- Mo2STe3 (P3m1), -1% biaxial strain in the (0001) plane: rev-vdW-DF2 out-of-plane strain ε_⊥ for the (0001) orientation 0.491 %
- zinc-blende boron phosphide, -2% [110] uniaxial strain: PBE+D3(BJ) average volume per atom 11.5 Å^3/atom [experiment: unstrained BP (F-43m): volume 11.68 Å³/atom (diffraction)]
- cubic perovskite strontium hafnate, P = 3 GPa: PBE0@PBE theoretical E_g^dir 6.562 eV [experiment: SrHfO3 (Pnma): band gap 6.1 eV (film, spectroscopic ellipsometry)]
- YGdAs2 (R-3m, No. 166): PET-OMat-S (machine-learned potential) single-crystal elastic constant C44 58.19 GPa, Poisson's ratio ν_H in the Hill approximation 0.240, longitudinal acoustic velocity (polycrystalline average) 4.443 km s⁻¹, transverse sound velocity v_t of the polycrystalline aggregate 2.600 km s⁻¹, elastic Debye temperature θ_D 292.6 K
- ordered In0.5Ga0.5N (P3m1, No. 156), 38% unlike-species pairs, P3m1 ordering: PBE (remark: doubtful: it includes the strain energy of another functional's geometry) ΔH_f -0.07 eV per atom
- zinc-blende indium antimonide, P = 8 GPa: PBE+D3(BJ)+SOC theoretical band gap 0.21 eV [experiment: InSb (cubic, F-43m) at ambient pressure: band gap 0.18 eV (300 K)]
- Ru2CaPbO6 (I-42m, No. 121), -1% [100] uniaxial strain: MACE-MPA-0 (machine-learned potential) ΔE vs. the undeformed cell 0.382 meV per atom, tension-positive uniaxial stress -0.987 GPa
- Al3As2P (Cmc2_1, No. 36): HSE06@PBE theoretical E_g^dir 2.712 eV
- NiTi2ZrSi4 (Pm, No. 6): PBE unit cell dimension a 5.130 Å, cell parameter along the b axis 3.710 Å, c lattice constant 6.335 Å, crystallographic density D_x 4.962 g/cm3, mean nearest-neighbor separation 2.470 Å, angle between the a and c axes of the conventional cell 96.50 °
- MoSSe (P-6m2, No. 187), ε_biax = +2% in the (0001) plane: GLLB-SC m_e* 0.56 m_e
- Pt2SnTiS8 (C2/m, No. 12): MACE-MPA-0 (machine-learned potential) (remark: without LO-TO splitting) highest phonon wavenumber at q = 0 (without LO–TO splitting) 324 cm-1
- BiSbSe3, sheet, -1% uniaxial strain along a shortest lattice vector: LDA theoretical band gap 0.70 eV
- PbYPI2 (P-6m2, No. 187): PBE0 theoretical E_g^dir 1.955 eV
- sanmartinite (zinc tungstate): LDA average volume per atom 10.6 Å^3/atom [experiment: volume 11.03 Å³/atom (diffraction)]
- IrSr3LiO6 (R-3c, No. 167), ε_biax = +0.5% in the (0001) plane: CHGNet 0.3.0 (machine-learned potential) average volume per atom 14.1 Å^3/atom
- Sn2S3Se, sheet, on the lattice of W2S3Se: PBEsol theoretical band gap 0.00 eV
- InBPSb (Pmm2, No. 25): PBE average volume per atom 22.0 Å^3/atom
- ordered In0.25Ga0.5Sc0.25N (P-42m, No. 111): SevenNet-0 (machine-learned potential) ΔH_f -0.61 eV per atom
- NbScS4 (P-6m2, No. 187): PBE+D3(BJ) mean density of states in a window of roughly ±0.2 eV centred on E_F 0.620 states/eV per atom
- VLiF4 (I4_1md, No. 109), ε_biax = +3.6% in the (100) plane: PBE (remark: doubtful) mean density of states in a window of roughly ±0.4 eV centred on E_F 0.496 states/eV per atom, near-E_F spin polarization 100 %
- tetragonal spinel LiZnNbO4 (P4322): PBE ΔH_f -2.22 eV per atom
- ordered Ba0.5Sr0.5TiO3 (P4/mmm, No. 123), +3% biaxial strain in (001), no Poisson relaxation: PBEsol theoretical E_g^dir 1.796 eV [experiment: Ba0.5Sr0.5TiO3 (alloy, Pm-3m): smallest direct gap 3.96 eV (film, optical transmittance)]
- PdCo2RuSi8 (Pmmm, No. 47): LDA (remark: doubtful: it includes the strain energy of another functional's geometry) ΔH_f -0.47 eV per atom
- ordered LiTa0.5Nb0.5O3 (R-3, No. 148), +2% biaxial strain in (0001), no Poisson relaxation: PBE0@PBE theoretical band gap 5.37 eV
- Zn2MgO3 (C2/m, No. 12), +1.6% [100] uniaxial strain: PBE0@PBE theoretical E_g^dir 4.246 eV [experiment: Zn2MgO3 (alloy, P63mc): band gap 3.99 eV (film, optical transmission)]
- ordered Ga0.2Al0.8P0.6As0.4 (Imm2, No. 44), ε_biax = +1% in the (001) plane: PBE longest P–neighbour distance in the first coordination sphere 2.413 Å, out-of-plane strain ε_⊥ for the (001) orientation -0.948 %
- W4Se3Te5 (Pm): PBE+D3(BJ) mean density of states in a window of roughly ±0.4 eV centred on E_F 0.277 states/eV per atom
- bcc Fe (Im-3m): r2SCAN average volume per atom 11.8 Å^3/atom [experiment: volume 11.78 Å³/atom (diffraction)]
- Zn2MgTe3 (Imm2, No. 44), ε_biax = +2% in the (001) plane: PET-OMAD-S (machine-learned potential) ΔE vs. the undeformed cell 3.690 meV per atom, half-trace of the in-plane stress tensor (compression negative) 0.977 GPa
- Zr2CN (P4/mmm), +2.4% biaxial strain in the (001) plane: PBE out-of-plane strain ε_⊥ for the (001) orientation -1.003 %
- Na3AsSe4 (P-42_1c, No. 114), ε_biax = +2.25% in the (001) plane: PBE+D3(BJ) theoretical band gap 0.53 eV
- orthorhombic La-123, P = 7.5 GPa: PET-OMAD-S (machine-learned potential) average volume per atom 12.8 Å^3/atom